DFT results

## HfWSe4 in P-3m1
DFT-LDA results
cell volume per atom: 21 Å3/atom

## wurtzite GaAs in P63mc, -1.5% biaxial strain in the (11-20) plane
DFT-LDA results
cell volume per atom: 22 Å3/atom
measured: unstrained GaAs (F-43m): volume 22.59 Å³/atom (diffraction)

## CaS2C2O6F6 in R-3, (0001) in-plane biaxial strain of -2.4%
rev-vdW-DF2 results
remark: doubtful: the pseudopotential, basis or grid may have caused an error
cell volume per atom: 14 Å3/atom

## TiSnTaS6 in R3, +1.6% biaxial strain in the (0001) plane
rVV10 results
cell volume per atom: 22 Å3/atom

## In2Al3As3Sb2 in Imm2, (001) in-plane biaxial strain of +1%
GGA-PBEsol results
cell volume per atom: 28 Å3/atom

## La4GePTe2 in Imma, Imma atomic arrangement with 62% mixed pairs
GGA-PBEsol results
cell volume per atom: 30 Å3/atom

## L10 VRh, -1% uniaxial deformation along [100]
DFT-LDA results
cell volume per atom: 13 Å3/atom
measured: unstrained VRh (P4/mmm): volume 13.58 Å³/atom (diffraction)

## CaC2 (calcium acetylide) in I4/mmm, at 8 GPa
PET-OMAD-S (machine-learned potential) results
cell volume per atom: 14 Å3/atom
measured: CaC2 (P-1) at ambient pressure: volume 16.32 Å³/atom (diffraction)

## CaLaY2Te4 in P2/m, +1.6% uniaxial deformation along [001]
r²SCAN results
cell volume per atom: 31 Å3/atom

## MoVGaC in P-3m1
r²SCAN results
cell volume per atom: 12 Å3/atom

## H4MnAs3NS6 in R3
PET-OMat-S (machine-learned potential) results
cell volume per atom: 19 Å3/atom
measured: volume 17.63 Å³/atom (93 K, diffraction)

## Mn2Co4Pd in R3m
MACE-MPA-0 (machine-learned potential) results
cell volume per atom: 12 Å3/atom

## Pt4Pd5 in I4/mmm, at 6 GPa
r²SCAN results
cell volume per atom: 15 Å3/atom

## Cr3Pd in Pm-3n
HSE results
cell volume per atom: 12 Å3/atom

## BeZnHg3Te5 in Pm, (001) in-plane biaxial strain of -3%
HSE results
cell volume per atom: 30 Å3/atom

## CsTaCl6 in F-43m
PET-OMat-S (machine-learned potential) results
cell volume per atom: 38 Å3/atom

## Cs2NaNF6 in Fm-3m, at 3 GPa
GGA-PBEsol results
cell volume per atom: 15 Å3/atom

## Ca2YS3 in P-3m1
HISS results
cell volume per atom: 22 Å3/atom

## RbMg4PAs2 in P4/mmm
DFT-LDA results
cell volume per atom: 24 Å3/atom

## VCoGe2 in P4/nmm
optB88-vdW results
cell volume per atom: 14 Å3/atom

## TaNi4 in I4/m
r²SCAN results
cell volume per atom: 12 Å3/atom

## Nb4O5 in P42/nmc, (110) in-plane biaxial strain of -1.6%
r²SCAN results
cell volume per atom: 12 Å3/atom
measured: unstrained Nb4O5 (P42/nmc): volume 11.83 Å³/atom (diffraction)

## Sc2CoGaGe in C2/m
GGA-PBEsol results
cell volume per atom: 17 Å3/atom

## Ta3NbW2C3 in P3m1
r²SCAN results
cell volume per atom: 13 Å3/atom